Calculated properties

alpha-WB in I4₁/amd, No. 141, (112)-oriented surface
functional: r²SCAN
surface energy: 2.43 J/m2

Cu2NiSiO5 in C2/c, temperature: 300
functional: r2SCAN+U
remark: without scattering by spins
lattice thermal conductivity in its best direction at 300 K by the Boltzmann equation in r2SCAN+U: 3.63 W/(m K)
mean lattice thermal conductivity with one isotope of each element at 300 K by the Boltzmann equation in r2SCAN+U: 2.61 W/(m K)
lattice thermal conductivity along a at 300 K by the Boltzmann equation in r2SCAN+U: 2.26 W/(m K)
lattice thermal conductivity along b at 300 K by the Boltzmann equation in r2SCAN+U: 1.89 W/(m K)
lattice thermal conductivity along c at 300 K by the Boltzmann equation in r2SCAN+U: 3.41 W/(m K)

Cs2I3O8(IO3) in P63
functional: HSE
volume: 19.1 Å³/atom
lab value: Cs2I3O8(IO3) (P21/c): volume = 19.29 Å³/atom (293 K, diffraction)

Sn₂Ti₅ in R3̄m, No. 166, (112̄0)-oriented surface
functional: r²SCAN
surface energy: 1.54 J/m2

BaGa in R-3m
functional: GGA-PBEsol
phonon-limited resistivity at 300 K: 90.8 μΩ cm

Ti₃O₃N₂ in Cmcm, No. 63
functional: the Bethe-Salpeter equation for an X-ray absorption spectrum (on r2SCAN's bands)
cross-section at the first peak of the N K edge by the Bethe-Salpeter equation: 2.50 Mb

calcite-type ScBO3 in R-3c
functional: HSE06, on the structure from r2SCAN
electronic permittivity in HSE06: 3.40

Ta₂Zr₄C₅ in C2/m, No. 12
functional: r²SCAN
shear modulus: 157 GPa
Young's modulus: 381 GPa

SnIn₂MgAs₄ in I4̄2m, No. 121
functional: strained cells' levels (r2SCAN, without spin-orbit coupling)
holes' deformation potential: 1.4 eV

VGaO₄ in Cmcm, No. 63, (011)-oriented surface
functional: r²SCAN
surface energy: 0.60 J/m2

FeMn₃ in Immm, No. 71
functional: r2SCAN, for the best-conducting or the mean polarisation
remark: above a zero of ε1 at 0.50 eV that is too damped to count
energy of the lowest plasmon for the best-conducting or the mean polarisation: 13.75 eV

Sc₅SbTe₅ in C2/m, No. 12
functional: r²SCAN
formation energy: -1.36 eV/atom

AgMg2InSe4 in Pmn21, temperature: 300
functional: Boltzmann equation in the hybrid HSE06
mean lattice thermal conductivity at 300 K by the Boltzmann equation in HSE06: 2.40 W/(m K)
lattice thermal conductivity in HSE06 at 300 K in the worst direction: 2.09 W/(m K)
ratio of the lattice thermal conductivity in HSE06 at 300 K in the best direction to that in the worst: 1.29
mean width of the phonons, as a share of their frequency, in HSE06 at 300 K: 1.9 %
share of the lattice thermal conductivity that is tunnelling between modes at 300 K by the Boltzmann equation in HSE06: 4.00 %

Ga₁₀CoLa₃ in Immm, No. 71
functional: GGA-PBEsol
net magnetic moment: 0.00 μB/atom

Al₄GeO₈ in C2/m, No. 12
functional: HSE
theoretical least direct gap: 5.99 eV
theoretical band gap with spin-orbit coupling: 5.93 eV

Cu₄Ni₂Sr₃P₆ in Immm, No. 71
functional: isotropic Eliashberg theory in r2SCAN
superconducting temperature by isotropic Eliashberg theory: 0.0 K

CaGe₂O₅ in P1̄, No. 2
functional: r²SCAN
Debye mean of the sound speeds: 4.02 km/s
highest sound speed in any direction: 8.01 km/s
lowest sound speed in any direction: 2.18 km/s
acoustic impedance of a polycrystal: 32.8 MRayl
least lattice thermal conductivity at 300 K by Cahill's model: 1.26 W/(m K)

HfSb in Cmcm, No. 63, (010)-oriented surface
functional: r²SCAN
surface energy: 0.90 J/m2

chalcopyrite ZnSiAs2 in I-42d, start: r²SCAN
functional: G0W0@r2SCAN
least direct gap by G0W0 from r2SCAN: 1.91 eV
excess of the least direct gap over the band gap by G0W0 from r2SCAN: 0.00 eV
lab value: smallest direct gap = 2.12 eV (chalcopyrite, 300 K, A transition, pseudodirect material)

Be₂Ac₂O₅ in C2/c, No. 15, (112)-oriented surface
functional: r²SCAN
surface energy: 0.97 J/m2

NiCaSi₃ in I4mm, No. 107
functional: r²SCAN
bulk modulus: 105 GPa

SnCd₆O₈ in Fm3̄m, No. 225
functional: Boltzmann equation in r2SCAN
share of the lattice thermal conductivity that is tunnelling between modes at 300 K by the Boltzmann equation in r2SCAN: 10.34 %
ratio of the best direction's lattice thermal conductivity to the worst's at 300 K by the Boltzmann equation in r2SCAN: 1.00
lattice thermal conductivity in its worst direction at 300 K by the Boltzmann equation in r2SCAN: 4.28 W/(m K)
mean width of the phonons, as a share of their frequency, in r2SCAN at 300 K: 4.8 %
mean lattice thermal conductivity in r2SCAN at 300 K: 4.28 W/(m K)

Ti₂SrBaO₆ in P4mm, No. 99
functional: r2SCANh
net magnetic moment: 0.00 μB/atom

Al2BiP in I-42d
functional: HSE06+D3
formation energy: -0.26 eV/atom

ZrTe₄ in P4/mcc, No. 124, (110)-oriented surface
functional: r2SCAN+rVV10
work function: 4.60 eV

AlInAg₂Te₄ in I4̄, No. 82
functional: strained cells' levels (r2SCAN, without spin-orbit coupling)
electrons' deformation potential: 5.6 eV

VB2O4 in C2/c, temperature: 300
functional: Boltzmann equation in the hybrid HSE06
mean width of the phonons, as a share of their frequency, at 300 K by the Boltzmann equation in HSE06: 0.46 %
share of the lattice thermal conductivity that is tunnelling between modes at 300 K by the Boltzmann equation in HSE06: 0.80 %

CoGa4Al in I4/mcm
functional: r²SCAN
shear modulus: 42 GPa
Young's modulus: 110 GPa

GaGd₃S₆ in Cmc2₁, No. 36
functional: r²SCAN
remark: the magnetic order is undecided
net magnetic moment: 0.00 μB/atom

VCrMgO₄ in Imma, No. 74
functional: r²SCAN
formation energy: -2.70 eV/atom

orthorhombic CoTmO₃
functional: HSE
highest vibration at Γ, without the longitudinal shift, in HSE06: 708 cm⁻¹
strength of the strongest infrared line in HSE06: 624 km/mol per formula unit
strength per volume of all the infrared lines in HSE06: 73.91 km/mol per Å³
share of the strongest infrared line in the strength of all, in HSE06: 17 %

NaCl-type CdTe
functional: G0W0@r2SCAN
lifetime of electrons at 2 eV by G0W0: 11.5 fs
inelastic mean free path of electrons at 2 eV by G0W0: 13.8 nm
inelastic mean free path of electrons at 5 eV by G0W0: 4.8 nm
lifetime of holes at 2 eV by G0W0: 4.1 fs
inelastic mean free path of holes at 2 eV by G0W0: 3.3 nm